cadmium manganese telluride CdMnTe2 [No. 8] by LDA -> largest spin moment on one atom 4.639 μB
VNb2Mo4 intermetallic [No. 160] by r²SCAN -> volume 16.4 Å³/atom
Au4Ga4TeSe7 [Pm] by SevenNet-l3i5 (machine-learned potential) -> volume 28.7 Å³/atom
Ti2Al3Co3 intermetallic [No. 166] by PET-OMat-S (machine-learned potential) (remark: without LO-TO splitting) -> top optical phonon 407 cm-1
In5P4As [No. 166] by r²SCAN (remark: doubtful) -> density of states within about 0.2 eV of the Fermi level 0.443 states/eV per atom
Al5C3N [No. 186] by PBEsol -> volume 11.3 Å³/atom; vs experiment: volume = 11.22 Å³/atom (diffraction)
strontium magnesium silver arsenide Sr3Mg2Ag2As4 [No. 164] by PET-MAD-S 1.6 (machine-learned potential) -> bulk modulus 51 GPa
tungsten ruthenium nickel germanide WRuNi2Ge2 [No. 99] by optPBE-vdW -> density of states within about 0.2 eV of the Fermi level 0.999 states/eV per atom, spin polarisation near the Fermi level -17.51 %, largest spin moment on one atom 0.395 μB
indium titanium tin oxide In3TiSn2O6 [No. 12], 56% unlike-species pairs, C2/m ordering by vdW-DF2 (remark: doubtful: it includes the strain energy of another functional's geometry) -> energy of formation -1.38 eV/atom
TiMoAl6 intermetallic [No. 67], 8 GPa by PBEsol -> density of states within about 0.4 eV of the Fermi level 0.288 states/eV per atom
Ni3Pt4Cu intermetallic [No. 123] by PBEsol -> net moment 0.40 μB/atom
Mg4GaSn5 intermetallic [No. 123] by r²SCAN -> reflectance at 589 nm 71.30 %, refractive index at 193 nm 0.235, extinction coefficient at 193 nm 2.053